Calculated properties

Compound & Space group & Theory & Shear modulus of elasticity [GPa] & Modulus of elasticity [GPa] & measured \\
\hline
Cr2 Cs1 Te4 & No. 10 & r²SCAN & 12 & 31 & - \\
La3Sn & Pm-3m & r2SCAN+rVV10 & 26 & 65 & - \\
Pd8 Se1 & No. 139 & r²SCAN & 22 & 64 & - \\
lanthanum orthoferrite (LaFeO$_3$) & - & r2SCAN+U & 85 & 219 & Young's modulus = 213 GPa (ceramic) \\
Mn2Pt9Sb & P4/mmm & r²SCAN & 66 & 180 & - \\
B3 BeS & - & r2SCAN+rVV10 & 70 & 170 & - \\
Fe3 Ni6 Zn1 & No. 11 & r²SCAN & 84 & 220 & - \\
H6 Nb2 Zr1 & No. 71 & r2SCAN+rVV10 & 65 & 173 & - \\
As2 Mg5 O10 & No. 2 & r2SCAN+U & 43.9 & 107 & - \\
K1 Nb6 Se8 & No. 174 & r²SCAN & 51 & 127 & - \\
Al8 Ca1 Mn4 & No. 139 & r²SCAN & 68 & 160 & - \\
δ′-NbN & No. 194 & r²SCAN & 213 & 527 & NbN (hexagonal epsilon-NbN, P63/mmc): shear modulus = 200.5 GPa (ceramic, 300 K, ultrasonic interferometry); NbN (ε, hexagonal, P63/mmc): Young's modulus = 480 GPa \\
Ce3 Sn1 & No. 221 & r²SCAN & 31 & 73 & - \\
Mo1 Se1 Te1 & No. 186 & r2SCAN+rVV10 & 33 & 80 & - \\
Mg2 O4 Ti1 & No. 91 & r2SCAN+U & 79 & 204 & - \\
Ba2La3NdCu2O10 & Amm2 & r2SCAN+rVV10 & 61 & 158 & - \\
Cu2 In1 La1 & No. 225 & r²SCAN & 24 & 65 & - \\
Sc8OsPt2 & C2/m & r²SCAN & 28 & 77 & - \\
ordered Rb$_{1.5}$Na$_{0.5}$RuO$_4$ & No. 164 & r²SCAN & 17 & 43 & - \\
Ge1 Hf2 O8 Zr1 & No. 121 & r²SCAN & 45 & 126 & - \\
Ga4 Ge1 Sb2 Se1 & No. 82 & r²SCAN & 35 & 87 & - \\
Au3 Ba1 Bi3 & No. 59 & GGA-PBEsol & 14 & 40 & - \\
Mn12Ge5 & I4/m & r²SCAN & 44 & 110 & - \\
Ba5 O2 Sb2 & No. 123 & r2SCAN+rVV10 & 17 & 46 & - \\
B2 O12 Pb6 W1 & No. 63 & r2SCAN+rVV10 & 16 & 42 & - \\
Al2 Te6 Zn3 & No. 5 & r²SCAN & 23 & 58 & - \\
Al2 Li1 Pt1 & No. 225 & r²SCAN & 70 & 180 & - \\
Ge1 Pd1 Zr1 & No. 62 & r²SCAN & 83 & 212 & - \\
stannite-type Cu$_2$CdGeTe$_4$ & - & r²SCAN & 23 & 60 & - \\
Ag1 La1 O3 & No. 62 & r²SCAN & 40 & 107 & - \\
B2 Fe1 Rh3 Ru2 Ti2 & No. 55 & r²SCAN & 126 & 324 & - \\
B2 Fe5 Ni3 Y2 & No. 183 & r²SCAN & 86 & 218 & - \\